When the (100) surface of rutile VO2 in P42/mnm (6.9 Å film) is calculated with SevenNet-0 (machine-learned potential), the surface energy per unit area is 0.67 J/m². When a neutral copper interstitial in trigonal GaAl2P2As in P3m1 (24-atom supercell) is calculated with PBE+D3(BJ) (remark: doubtful), the total spin magnetic moment of the cell is 0.188 μ_B and the max. atomic spin moment m_s is 0.031 μ_B. When a neutral vacant silicon site in cubic Si3As4 in P-43m (supercell size: 28 atoms, chemical potential limit: Si-rich) is calculated with PET-OMAD-S (machine-learned potential), the formation energy is 0.93 eV. When the (1 0 0) tetragonal WSi2 surface (film thickness 9.7 Å) is calculated with DFT (PBE), the mean nearest-neighbor separation is 2.574 angstrom, the geometric slab thickness excluding atomic radii is 8.015 angstrom and the minimum distance between any two atoms is 2.529 angstrom. When β-LiAg in Pm-3m is calculated with PBE+D3(BJ), the mean atomic volume is 14.6 Å3/atom. Measurements on it find a volume of 15.90 Å³/atom (diffraction). When the (11-20) rhombohedral ordered Ga0.5Al0.5As surface in R3m (film thickness 4.0 Å) is calculated with DFT (r2SCAN), the mean nearest-neighbor separation is 2.387 angstrom, the geometric slab thickness excluding atomic radii is 2.469 angstrom and the minimum distance between any two atoms is 2.383 angstrom. We ran RPBE on P substituting for O (next to 1 Ti and 2 Zr) in ZrTiO4 in Pmc21 (1 in 16) and found that its total spin magnetic moment of the cell is 1 μ_B and its max. atomic spin moment m_s is 0.699 μ_B. When the (11-20) hexagonal LaAgO2 surface in P6_3/mmc (film thickness 9.6 Å) is calculated with DFT (PBE), the surface energy per unit area is 0.65 J/m². We ran DFT (PBEsol) on Ag in Im-3m and found that its C11 is 108.5 GPa, its C12 is 118.9 GPa and its C44 is 68.29 GPa. We ran DFT (PBEsol) on CdSnP2 in P3m1 and found that its lattice parameter along the a axis is 4.151 angstrom, its lattice parameter c is 6.795 angstrom, its theoretical density is 4.800 g/cm^3, its mean nearest-neighbor separation is 2.503 angstrom and its minimum distance between any two atoms is 2.454 angstrom. Experimentally, CdSnP2 (chalcopyrite, I-42d) has a density of 4.86 g/cm³ (from lattice constants). We ran DFT (PBE) on the (0 0 1) monoclinic MgGeO3 surface in C2/m (film thickness 17.8 Å) and found that its calculated band gap E_g is 2.44 eV. Experimentally, bulk MgGeO3 (Pbca) has an optical gap of 5.68 eV (polycrystal, 295 K, diffuse reflectance). We ran PBE+D3(BJ) on a neutral S vacancy (site 4 of 4) in W3MoS8 in Pmm2 (24-atom cell, from the pure elements) and found that its formation energy is 3.48 eV. When the (10-10) hexagonal LiAuSn surface in P6_3/mmc (film thickness 8.2 Å) is calculated with DFT (PBE), the density of states N(E) averaged over approximately E_F ± 0.2 eV is 0.311 states/eV per atom. We ran DFT (r2SCAN) on rhombohedral InBP2 in R3m and found that its mean atomic volume is 18.3 Å3/atom. When the (0 1 0) monoclinic ordered Sc0.25In0.5Al0.25N surface in Cm (film thickness 8.5 Å) is calculated with hybrid DFT (HSE06), the calculated band gap E_g is 2.18 eV. We ran r2SCAN+D3(BJ) on a nanosheet of monoclinic BiSbSeTe2 in P2/m (1L) and found that its average electron effective mass is 0.11 m₀.